{"compound": "Zn2Hg3STe4", "space_group": "Cm, No. 8", "method": "Stillinger-Weber (force field)", "elastic Debye temperature [K]": 168.5}
{"compound": "Ba2WMoO8", "space_group": "I-4", "method": "mBJ", "remark": "doubtful", "electron effective mass [electron masses]": 5.41}
{"compound": "Zn3S2Se", "space_group": "I-4m2, No. 119", "system": "-1.5% biaxial strain in the (100) plane", "method": "DFT-r2SCAN", "lattice constant c [Å]": 16.20, "density [g/cm³]": 4.649, "mean distance to the nearest neighbour [Å]": 2.342, "shortest distance from Se to its first shell of neighbours [Å]": 2.413, "longest distance from Se to its first shell of neighbours [Å]": 2.420, "strain normal to the (100) plane [%]": 1.178}
{"compound": "Ag2O3", "space_group": "Fdd2, No. 43", "system": "-1.5% uniaxial strain along [001]", "method": "AM05", "theoretical smallest direct gap [eV]": 0.636}
{"compound": "Au3Zn2Al", "space_group": "Cmmm, No. 65", "system": "at 10 GPa", "method": "DFT-HSE06", "lowest optical phonon at the zone centre (negative if imaginary) [cm⁻¹]": 22.80}
{"compound": "Zn2NF", "space_group": "I4_1/amd, No. 141", "method": "DFT (LDA)", "volume [Å³ per atom]": 10.7}
{"compound": "PtTe2", "space_group": "P-3m1", "system": "-2.4% biaxial strain in the (0001) plane", "method": "SevenNet-0 (machine-learned potential)", "volume [Å³ per atom]": 28.5, "measured": "unstrained PtTe2 (P-3m1): volume = 24.43 Å³/atom (diffraction)"}
{"compound": "MgAl4As4Se", "space_group": "R3m", "method": "DFT-HSE06", "theoretical smallest direct gap [eV]": 2.492}